{"compound": "Cu₄CdS₅", "space_group": "R3m", "method": "PW91", "formation energy from the elements [eV atom⁻¹]": -0.27}
{"compound": "Cd₂Hf₃Ca₃C₂", "space_group": "P4̄m2", "system": "+3% biaxial strain in the (001) plane", "method": "r²SCAN", "strain along the (001) plane normal [%]": -2.173}
{"compound": "Pb2BiTaO6", "space_group": "Amm2", "system": "+1% biaxial strain in the (001) plane", "method": "GGA-PBEsol", "average volume per atom [Å^3/atom]": 16.7}
{"compound": "cubic perovskite yttrium monoaluminate", "method": "GGA-PBE", "second-order elastic constant C44 [GPa]": 146.5, "Hill-averaged Poisson ratio": 0.222, "longitudinal sound velocity v_l (polycrystalline) [km/s]": 8.510, "transverse elastic wave velocity in the polycrystal [km/s]": 5.090, "Debye characteristic temperature from elastic data [K]": 772.2, "experiment": "YAlO3 (perovskite structure, Pnma): longitudinal speed of sound = 8.12 km/s (polycrystal), transverse speed of sound = 4.57 km/s (polycrystal)"}
{"compound": "Ga₃Au", "space_group": "Pm3̄n", "system": "at 2.5 GPa", "method": "GGA-PBE", "average volume per atom [Å^3/atom]": 17.9}
{"compound": "Ni₃Co₃Mg₂C₂", "space_group": "P4mm", "method": "GGA-PBEsol", "remark": "doubtful: it includes the strain energy of another functional's geometry", "total-energy difference E − E(ordered P4̄m2) [meV/atom]": -6.912}
{"compound": "AlGa₂InS₆", "space_group": "R3", "method": "r²SCAN", "CBM effective mass [m₀]": 0.15}
{"compound": "ZrTiO₄", "space_group": "R3̄m", "system": "at 9 GPa", "method": "GW (G0W0 from PBE)", "computed minimum direct band gap [eV]": 3.341, "experiment": "ZrTiO4 (alloy, Pbcn) at ambient pressure: band gap = 3.65 eV (diffuse reflectance at room temperature)"}
{"compound": "W₂SeTe₃", "space_group": "P3̄m1", "system": "P-3m1 order with 20% unlike pairs", "method": "PBE+D3(BJ)", "formation energy from the elements [eV atom⁻¹]": -0.17}
{"compound": "Ta₂AsP", "space_group": "Imm2", "system": "+0.75% uniaxial strain along [100]", "method": "GGA-PBE", "remark": "doubtful", "average DOS within approximately ±0.2 eV of the Fermi level [states/eV per atom]": 0.138}
{"compound": "PdAg3Cu2Sn2", "space_group": "Pm", "system": "+1% biaxial strain in the (100) plane", "method": "GGA-PBEsol", "longest Pd–X distance (X = first-shell neighbor) [Å]": 3.064, "strain along the (100) plane normal [%]": -1.140}
{"compound": "MgH₄ZnO₄", "space_group": "P2/m", "system": "+2.4% biaxial strain in the (100) plane", "method": "PBE+D4", "energy difference ΔE with respect to the unstrained lattice [meV/atom]": 5.544, "average in-plane stress (σ_xx + σ_yy)/2 (tensile > 0) [GPa]": 4.327}